Computed values

Compound; Space group; Case; Functional; Volume per atom [Å3/atom]; experiment
RbCa2Cl5; Immm; at 1.5 GPa; DFT-LDA; 24.0; -
CaCu2Ga3; P6/mmm; -; r²SCAN; 16.5; -
ramsdellite TiO2; Pnma; -; r²SCAN; 11.3; volume = 11.43 Å³/atom (diffraction)
In5NAs3Sb; R3m; -; BEEF-vdW; 28.6; -